With GGA-PBEsol, we obtain for the (111) surface of Hf4NiGe4 in Pnma (no spin) a vacuum work function of 4.21 eV. With r²SCAN, we obtain for the (10-11) Mg2EuAs2 surface in P-3m1, no. 164 a vacuum work function of 2.61 eV. With r2SCAN+rVV10, we obtain for the (310) face of Mg (magnesium metal) in P4132, no. 213 a vacuum work function of 3.76 eV. When Mg (P63/mmc) is measured, the work function is 3.7 eV (photoelectric). Calculations on the (101) surface of Hf2Zr2N3 in C2/m with r2SCAN+rVV10 yield a vacuum work function of 3.02 eV. Calculations on the (301) surface of Nb3B2 in P4/mbm with GGA-PBEsol yield a vacuum work function of 4.06 eV. As measured, Nb3B2 (P4/mbm) has a work function of 3.37 eV (298 K). With r2SCAN+rVV10, we obtain for the (11-26) surface of SrCu2Ga in R-3m a vacuum work function of 3.33 eV. Calculations on the (100) surface of TaPt in P4/mmm with r²SCAN yield a vacuum work function of 4.39 eV. With r²SCAN, we obtain for the (10-1) ordered NiGe0.125Si0.875 surface in P-1, no. 2 (spin polarization neglected) a vacuum work function of 4.64 eV. With GGA-PBEsol, we obtain for the (112) alpha-thorium disilicide surface a vacuum work function of 3.89 eV. Calculations on the (210) surface of B2 FeCo in Pm-3m with r²SCAN yield a vacuum work function of 4.34 eV. With r2SCAN+rVV10, we obtain for the (110) face of Pt (platinum) a vacuum work function of 5.54 eV. Measurements on it find a work function of 5.4 eV ((110) face). Calculations on the (111) CuMnZr4 surface in I422, no. 97 with r²SCAN yield a vacuum work function of 3.61 eV. Calculations on the (103) face of Zr2Si (dizirconium silicide) in I4/mcm, no. 140 with r²SCAN yield a vacuum work function of 3.59 eV. Calculations on the (12-32) OsTi3Zr2 surface in R-3m, no. 166 with r²SCAN yield a vacuum work function of 3.51 eV. With r²SCAN, we obtain for the (102) In4CdNi surface in I4/mcm, no. 140 (spin polarization neglected) a vacuum work function of 4.15 eV. Calculations on the (110) surface of Ba3Au4Sb4 in Immm with r2SCAN+rVV10 yield a vacuum work function of 3.37 eV.